{"compound": "tetragonal ordered Ba0.75Sr0.25Mg", "space_group": "No. 123", "method": "DFT-r2SCAN", "a-axis lattice constant [Å]": 4.344, "c-axis length [Å]": 17.22}
{"compound": "tetragonal Sc2Ti2Sn2N", "space_group": "No. 139", "system": "(001) face, 22.1 Å thin film", "method": "DFT-r2SCAN", "workfunction [eV]": 3.5}
{"compound": "cubic Ba2EuSbO6", "space_group": "No. 225", "method": "DFT-PBEsol", "a-axis lattice constant [Å]": 8.477, "experimental value": "a = 8.489 Å (diffraction)"}
{"compound": "cubic LaAg4Sn", "space_group": "No. 216", "system": "neutral antisite tin on the silver sublattice, 24-atom host supercell", "method": "AM05", "average DOS within approximately ±0.4 eV of the Fermi level [states/eV per atom]": 0.493}
{"compound": "tetragonal ordered InAs0.25Sb0.75", "space_group": "No. 121", "system": "neutral arsenic vacancy, 32-site supercell, all Δμ = 0 relative to the elemental phases", "method": "DFT-PBEsol", "remark": "doubtful", "E_f [eV]": 2.2}
{"compound": "Mn3AlB4", "space_group": "Pmmm", "system": "neutral Al-on-B antisite (3-fold site), 32-atom cell", "method": "DFT-r2SCAN", "remark": "doubtful: the cell may not be fully relaxed", "net spin magnetic moment per cell [μB]": 15.57, "max. atomic spin moment ms [μB]": 2.031}
{"compound": "cubic YAg2Al", "space_group": "No. 225", "system": "zinc replacing silver, 1/32 substitution", "method": "DFT-HSE06", "remark": "doubtful", "substitution energy [eV]": -0.3}
{"compound": "NbSe2Cl2", "space_group": "P-1", "system": "sheet, 1 layer", "method": "TASK", "ionisation energy [eV]": 5.4}